## C4H12F4O2Se2Sn2 (#2), -2.4% uniaxial deformation along [100]
PBEsol+D3(BJ) results
remark: doubtful: the cell may not be fully relaxed
harmonic average of the effective mass of holes over crystal directions: 2.696 m_0

## Mn5Al6 (#71)
r2SCAN meta-GGA results
DOS within ~0.4 eV of E_F: 0.463 states/eV per atom
degree of spin polarisation around E_F: -32.64 %
largest atomic spin magnetic moment: 3.156 μ_B

## cyclohexasulfur (sulphur), (0001) in-plane biaxial strain of +0.75%
DFT-LDA results
V/N: 20.5 A^3/atom
expt.: unstrained S (R-3): volume = 23.56 Å³/atom (183 K, diffraction)

## In2AlGaSe6 (P1)
HSE06 hybrid DFT results
V/N: 27.7 A^3/atom

## W8Re (I4/mmm)
DFT (PBEsol) results
V/N: 15.6 A^3/atom

## Mg8SSe7 (P3m1)
r2SCAN meta-GGA results
formation energy: -1.49 eV/atom

## Ag7Al (#69)
GFN1-xTB (tight binding) results
remark: without LO-TO splitting
highest-frequency Γ mode without LO–TO splitting: 170 cm-1

## PtAgBr6 (#12)
mBEEF results
DOS within ~0.2 eV of E_F: 0.385 states/eV per atom

## V6GeGa (#200), P = 6 GPa
AM05 results
remark: doubtful
V/N: 12.7 A^3/atom

## AgCuHgHfS4 (#82)
WC results
calculated bandgap energy: 0.77 eV

## La2PbI2 (#166), (001) in-plane biaxial strain of +1%
HSE06+D3 results
calculated minimum direct band gap: 0.939 eV
median of the energy distribution of optical transitions: 2.999 eV
E_strain: 1.320 meV per atom
average in-plane stress (tensile positive): 0.583 GPa

## C9H9ClO3 (#4), P = 0.5 GPa
DFT-LDA results
calculated minimum direct band gap: 2.818 eV